Simulation summary

Within revM06, double perovskite NaLa2TaO6 (+2.4% biaxial strain in the (100) plane) is found to have a computed smallest direct gap of 7.775 eV.

Within HSE06+D3, beta-InSe (+2% uniaxial strain along [0001]) is found to have a computed smallest direct gap of 1.410 eV. When unstrained InSe (P63/mmc) is measured, the band gap is 1.27 eV (300 K, optical absorption).

Within HSE03, 9R perovskite BaSiO3 is found to have a computed smallest direct gap of 5.381 eV.

Within HSE06 hybrid DFT, rhombohedral ZrSn5N8 in #166 is found to have a computed smallest direct gap of 1.772 eV.

PtTl2F6 in P-3m1 (-3% uniaxial strain along [1-100]) was studied in r2SCANh, where its computed smallest direct gap equals 3.546 eV and its median energy of the optical transitions equals 8.183 eV.

Within SCAN, orthorhombic BaTi2O5 in #62 is found to have a computed smallest direct gap of 3.420 eV.

In2S3 in R-3c (+1.5% uniaxial strain along [0001]) was studied in WC, where its computed smallest direct gap equals 0.530 eV. In the lab, unstrained In2S3 (β, I41/amd) shows a smallest direct gap of 2.0 eV (300 K, optical).

Within PBEsol+D3(BJ), orthorhombic SiSe2 in #72 (-1.5% uniaxial strain along [100]) is found to have a computed smallest direct gap of 2.190 eV.